When Al1 Ge1 N3 Zn1 in #21 is calculated with HSE06, the calculated electronic band gap is 3.41 eV.

When B2 ZrZn is calculated with r²SCAN, the calculated electronic band gap is 0.00 eV.

When ordered Mg0.125Cd0.875Te in #216 is calculated with HSE06, the calculated electronic band gap is 1.76 eV.

When Li1 O3 Sc2 in #65 is calculated with r²SCAN, the calculated electronic band gap is 0.00 eV.

We ran r²SCAN on Cs2 Ga1 Te4 Tl1 in #5 and found that its calculated electronic band gap is 1.25 eV.

We ran r²SCANh on Al9 C10 Mg5 Y1 in #8 and found that its calculated electronic band gap is 1.81 eV.

When Ag3 Na1 S8 Sc4 in #166 is calculated with HSEsol, the calculated electronic band gap is 2.14 eV.

We ran G0W0 with spin-orbit coupling on Bi1 O3 Y1 in #148 and found that its calculated electronic band gap is 5.01 eV. As measured, Bi1 O3 Y1 (defective fluorite-type cubic, Fm-3m) has a smallest direct gap of 3.6 eV (film, spectroscopic ellipsometry and optical transmission).

We ran HSE06 on Ge1 Te3 Tl3 in #148 and found that its calculated electronic band gap is 1.01 eV.

When Bi1 S2 in #12 is calculated with HSE06, the calculated electronic band gap is 1.69 eV. When it is measured, the optical gap is 1.1 eV (at an unstated temperature, by UV-Vis-NIR spectroscopy).

When Bi1 P1 in #62 is calculated with HSE06+D3, the calculated electronic band gap is 0.00 eV.

We ran HSE06 on Ag2 Hg1 O4 Si1 in #42 and found that its calculated electronic band gap is 1.15 eV.

When Cs3 Cu1 Si4 in #59 is calculated with HSE06, the calculated electronic band gap is 1.61 eV.

We ran HSE06 on O20 Sb4 Si4 Sr1 Tl2 in #7 and found that its calculated electronic band gap is 4.52 eV.

When Bi2 K1 in #227 is calculated with r²SCAN, the calculated electronic band gap is 0.00 eV. As measured, it has a band gap of 0 eV (a metal, no gap).

We ran HSE06 on marcasite FeS2 in Pnnm and found that its calculated electronic band gap is 2.24 eV.

We ran HSE06 on Cu3 H4 Li1 in #31 and found that its calculated electronic band gap is 2.22 eV.

When As2 Te2 W1 in #160 is calculated with r²SCAN+rVV10, the calculated electronic band gap is 0.74 eV.

When Ag3 Te3 Y1 in #162 is calculated with G0W0 with spin-orbit coupling, the calculated electronic band gap is 1.63 eV.

We ran HSE06 on Ga1 Nb3 S6 in #182 and found that its calculated electronic band gap is 0.00 eV.

We ran HSE06 on Ge1 Mg2 N4 Sn1 in #31 and found that its calculated electronic band gap is 2.78 eV.

When Sb2 Sc3 Te1 in #194 is calculated with r²SCAN+rVV10, the calculated electronic band gap is 0.00 eV.

We ran HSE06 on Cd1 S3 Se3 Zn5 in #26 and found that its calculated electronic band gap is 2.55 eV.

We ran HSE06 on ordered Ge0.5Si0.5 in #164 and found that its calculated electronic band gap is 0.75 eV. When Ge0.5Si0.5 (alloy, amorphous) is measured, the optical gap is 1.43 eV (film, hydrogenated a-Si,Ge:H, about 50 at.% Ge, magnetron sputtered, Tauc plot).